Simulation summary

crystal & space group & case & theory & result & measured \\
\hline
Sr3BAsO3 & P63/mmc & - & HSE06@PBE & calculated bandgap energy 2.65 eV & - \\
Ag2Se & Cmce & - & PBEsol & volume 19.6 A^3/atom & Ag2Se (P212121): volume = 19.80 Å³/atom (diffraction) \\
Pt$_{3}$Se$_{2}$Te$_{4}$ & C2/m & C2/m site ordering, fraction of unlike pairs = 44% & r²SCAN+D3(BJ) & formation energy -0.42 eV per atom & - \\
Fe2Co3Ni3 & P4mm & - & PBEsol & net magnetic moment μ 1.53 Bohr magnetons per atom & - \\
MnAl$_{2}$Te$_{4}$ & I-42m & - & PBE+U & net magnetic moment μ 0.00 Bohr magnetons per atom & - \\
L12 Fe3Ni & Pm-3m & -0.5% uniaxial strain along [001] & PBEsol & net magnetic moment μ 1.50 Bohr magnetons per atom & - \\
CsCl-type CoGa & - & uniaxial ε_[111] = +1.6%, ε$_{⊥}$ = 0 & PBE & mean distance to the closest neighbouring atom 2.500 Å; distance from cobalt to the closest atom in its first coordination shell 2.500 Å; largest Co–ligand distance in the first coordination shell 2.535 Å & - \\
NaMg$_{14}$V & P-6m2 & under biaxial strain of +1.6% in the (0001) plane, other dimensions fixed & PBEsol & electronic DOS in a window of about ±0.4 eV centered on the Fermi energy 0.533 states/eV per atom; electron spin polarization in an energy window around E$_{F}$ 12.03 %; largest single-site spin moment (m$_{max}$) 2.578 μ_B; ΔE vs. the undeformed cell 3.194 meV per atom; average in-plane normal stress (+ tensile, − compressive) 1.397 GPa & - \\
Ba$_{2}$TiSnO$_{6}$ & Fm-3m & - & PBEsol & calculated minimum direct band gap 3.066 eV & - \\
FeIr$_{2}$Ni$_{4}$Ge & P4/mmm & - & MACE-MPA-0 (machine-learned potential) & elastic stiffness constant C$_{44}$ 124.2 GPa & - \\
PbSnSb$_{2}$ & R3m & - & PBE+D3(BJ) & density 5.908 g/cm3; mean distance to the closest neighbouring atom 2.863 Å; unit-cell parameter a 4.437 Å; unit-cell edge length c 28.16 Å; avg. 1NN shell distance (Sb site) 2.904 Å & - \\
rutile TiO2 & P42/mnm & +0.5% biaxial strain in the (001) plane & GFN1-xTB (tight binding) & volume 9.3 A^3/atom & unstrained TiO2 (P42/mnm): volume = 10.39 Å³/atom (300 K, diffraction) \\